First-principles data

1. Ac2MgO4 [I4/mmm]: DFT (r2SCAN) crystal density 8.76 g/cm^3, E<sub>hull</sub> (compound itself excluded from the hull) 7 meV/atom, cohesive energy E<sub>c</sub> 6.29 eV atom⁻¹
2. ZnTa<sub>2</sub>C [P6<sub>3</sub>/mmc, hexagonal]: DFT (r2SCAN) electrical resistivity at 300 K 38.7 micro-ohm cm
3. PbGe<sub>2</sub>Se<sub>2</sub>S [Cc, monoclinic]: r2SCAN+rVV10 heat of formation -0.36 eV atom⁻¹
4. InNbRh<sub>2</sub> [Fm-3m, cubic]: DFT (r2SCAN) crystal density 10.56 g/cm^3, E<sub>hull</sub> (compound itself excluded from the hull) 80 meV/atom, cohesive energy E<sub>c</sub> 5.37 eV atom⁻¹, electronic DOS g(E<sub>F</sub>) 0.92 per eV per atom
5. Bi2Ge3O9 [P63/m]: DFT (r2SCAN) crystal density 6.16 g/cm^3, E<sub>hull</sub> (compound itself excluded from the hull) 21 meV/atom, cohesive energy E<sub>c</sub> 4.63 eV atom⁻¹
6. TaF5 [C2/m]: hybrid DFT (HSE06) heat of formation -3.36 eV atom⁻¹; vs experiment: TaF5 (monoclinic, C2/m): formation enthalpy = -1904 kJ/mol
7. InBi [P4/nmm]: r2SCAN+rVV10 volume 30.5 Å³/atom; vs experiment: volume = 29.88 Å³/atom (diffraction)
8. RbLiTe [P63/mmc]: hybrid DFT (HSE06) net spin moment 0.00 μB/atom
9. chalcopyrite AgInS2 [I-42d]: DFT (r2SCAN) net spin moment 0.00 μB/atom
10. Nb2W [Cmme]: DFT (r2SCAN) volume 17.2 Å³/atom
11. scandium oxychloride [Pmmn, orthorhombic]: r2SCAN, averaged at 300 K ⟨m<sub>h</sub>*⟩ 1.88 m₀
12. cotunnite-type barium bromide chloride: DFT (r2SCAN) volume 31.6 Å³/atom
13. dicobalt boride [I4/mcm, tetragonal]: r2SCAN+rVV10 crystal density 8.34 g/cm^3, E<sub>hull</sub> (compound itself excluded from the hull) 7 meV/atom, cohesive energy E<sub>c</sub> 5.62 eV atom⁻¹, electronic DOS g(E<sub>F</sub>) 0.42 per eV per atom; vs experiment: density = 8.048 g/cm³ (X-ray)
14. Mg4Rh7As6 [Im-3m]: PBEsol, at 300 K with vibrations vibrationally corrected PBEsol equilibrium volume at room temperature 15.49 Å³/atom; vs experiment: volume = 15.43 Å³/atom (diffraction)
15. Li6BaCu3 [P6/mmm]: DFT (r2SCAN) net spin moment 0.00 μB/atom
16. NaBa4TlN2 [Amm2]: r2SCAN+rVV10 net spin moment 0.00 μB/atom
17. Hf5Ni5Al3Sb2 [C2]: DFT (r2SCAN) net spin moment 0.00 μB/atom
18. AlScCO [R-3m, rhombohedral], temperature: 300: DFT (r2SCAN) lattice contribution to the thermal conductivity at room temperature, maximized over direction (Boltzmann equation, r2SCAN functional) 17.37 W/mK, average lattice thermal conductivity κ<sub>L</sub> at room temperature without isotope scattering (Boltzmann transport equation, r2SCAN) 17.33 W/mK, four-phonon scattering fraction for heat-carrying modes at room temperature from the Boltzmann transport equation with r2SCAN 5 %, phonon mean free path at which the normalized cumulative κ<sub>L</sub> reaches 0.5 (BTE with r2SCAN, T = 300 K) 75.0 nm
19. SnAg<sub>3</sub> [Pm-3m, cubic]: DFT (r2SCAN) volume 18.9 Å³/atom; vs experiment: SnAg3 (Pmmn): volume = 18.49 Å³/atom (diffraction)
20. Sr2LaNi [Cmcm, no. 63]: DFT (r2SCAN) volume 38.4 Å³/atom
21. Sr2BiScO6 [R-3]: DFT (r2SCAN) volume 13.8 Å³/atom
22. thallium molybdate [Pna2<sub>1</sub>, orthorhombic]: hybrid DFT (HSE06) theoretical bandgap 3.98 eV
23. NaCl-type copper(I) iodide: DFT (r2SCAN) volume 23.3 Å³/atom; vs experiment: CuI (F-43m): volume = 27.74 Å³/atom (diffraction)
24. H2B2P2O7 [C2/c]: hybrid DFT (HSE06) theoretical smallest valence-to-conduction band separation at the same k-point 8.39 eV
25. indium oxybromide [Pmmn, orthorhombic]: DFT (r2SCAN) (remark: without LO-TO splitting) maximum zone-center phonon frequency (no LO-TO splitting) 619 cm⁻¹
26. Pb<sub>2</sub>K<sub>2</sub>Se<sub>3</sub> [R3, rhombohedral]: hybrid DFT (HSE06) theoretical bandgap 2.03 eV
27. B2 AgSc [Pm-3m, cubic]: r2SCAN+rVV10 net spin moment 0.00 μB/atom
28. PbSrS<sub>2</sub> [I4<sub>1</sub>/amd, tetragonal]: an optimally tuned hybrid with spin-orbit coupling theoretical bandgap 1.66 eV
29. BiSbS<sub>3</sub> [P2<sub>1</sub>/m, monoclinic]: DFT (PBEsol) volume 24.3 Å³/atom
30. ScZr3S6 [C2/m]: r2SCAN, from the optical spectrum Drude plasma frequency 3.86 eV
31. Ag<sub>7</sub>Yb<sub>2</sub> [Cmcm, orthorhombic]: DFT (r2SCAN) heat of formation -0.23 eV atom⁻¹
32. AlZn [R-3m, rhombohedral]: DFT (r2SCAN) spectral width of the hyperbolic region 0.00 eV, C*<sub>ab</sub> 1, perceptual lightness L* 94, color coordinate a* 0.00, b* value -1, plasma energy (minimum over polarisation directions) 10.12 eV